First-principles data

| Crystal | Space group | Case | Functional | Remark | Result | measured |
|---|---|---|---|---|---|---|
| IrAl$_{2}$ | P4/mmm, tetragonal | +3% biaxial (001) strain at constant perpendicular cell length | PBE | - | density of states N(E) averaged over approximately E$_{F}$ ± 0.2 eV 0.354 states/eV per atom; avg. Fermi velocity v$_{F}$ 7.801 10⁵ m/s; energy relative to the unstrained structure 27.95 meV/atom; mean in-plane stress σ$_{∥}$ (positive = tensile) 8.247 GPa | - |
| LiCoF4 | P21/c | -1% uniaxial strain along [100] | r²SCAN | not the ground state | minimum optical phonon frequency ω$_{min}$ at the Γ point (imaginary modes negative) 63.51 cm-1 | - |
| AuInO2 | P3m1 | - | MACE-MPA-0 (machine-learned potential) | - | enthalpy of formation -0.6 eV/atom | - |
| LaOBiS$_{2}$ | P4/nmm, tetragonal | - | r2SCAN+rVV10 | - | volume 23 Å³ per atom | - |
| Ni2Si3 | P-3m1 | - | LAK | doubtful: it includes the strain energy of another functional's geometry | enthalpy of formation 0.0 eV/atom | - |
| Pb$_{2}$CdSeTe$_{2}$ | P$\bar{3}$m1, trigonal | - | PBE | - | K$_{0}$ 44 GPa | - |
| VPS$_{4}$ | - | freestanding sheet | LDA | - | mean nearest-neighbor separation 2.097 Å; separation of the outermost nuclei along the surface normal 3.634 Å; a 6.591 Å; b-axis lattice constant 11.04 Å; V-site bond length averaged over the 6 nearest neighbours 2.365 Å | - |
| Si5C3Ge2 | Imm2 | at 1.5 GPa | LDA | - | longest C bond length in the first coordination shell 1.981 Å; relative volume change -1.149 % | - |
| cubic perovskite CsHgF$_{3}$ | Pm$\bar{3}$m, cubic | - | PBE | - | volume 20 Å³ per atom | volume = 19.09 Å³/atom (diffraction) |
| cesium tetrachlorochromate(II) | I4/mmm, tetragonal | - | SevenNet-l3i5 (machine-learned potential) | - | volume 33 Å³ per atom | - |
| CoCuAl2 | P4/mmm | +1.5% uniaxial strain along [100] | PBE | - | c-axis length 5.917 Å; crystallographic density D$_{x}$ 5.838 g/cc; mean nearest-neighbor separation 2.510 Å; minimum first-shell distance around Al 2.482 Å; longest Al bond length in the first coordination shell 3.146 Å; average Poisson strain -0.552 % | - |
| MgPbGe2N4 | Cm | - | HSE06@PBE | - | calculated direct gap E$_{g}$,dir 2.472 eV | - |